DFT results

Crystal, Space group, Case, expt., Functional, Calculated smallest direct gap [eV]
Janus SnSSe, P3m1, "+3% biaxial strain in the (0001) plane, other dimensions held", -, HSE06 hybrid DFT, 1.484
BeTe (beryllium telluride), F-43m, -, smallest direct gap = 4.1 eV (298 K), PBEsol+SOC, 3.225
cubic antiperovskite K3IO, -, -, -, GLLB-SC, 4.372
LuBi2O4I, P4/mmm, -, -, GGA-PBEsol, 1.832
CaF2, Fm-3m, "+1.5% uniaxial strain along [001], other dimensions held", unstrained CaF2 (Fm-3m): smallest direct gap = 12.1 eV (far-UV reflectance), HSE06@PBE, 9.657
BN (boron nitride), Fmm2, -, "BN (hexagonal layered, P63/mmc): smallest direct gap = 6.36 eV (film, 300 K, photocurrent excitation spectroscopy)", HSE06 hybrid DFT, 5.911
cubic zinc sulfide, -, "biaxial ε∥ = -3%, (001) plane", "ZnS (sphalerite, F-43m): band gap = 3.8 eV (p-type)", HSE06 hybrid DFT, 3.508
LiGaSi, F-43m, in the unit cell of LiAlSi, -, HSE06 hybrid DFT, 1.690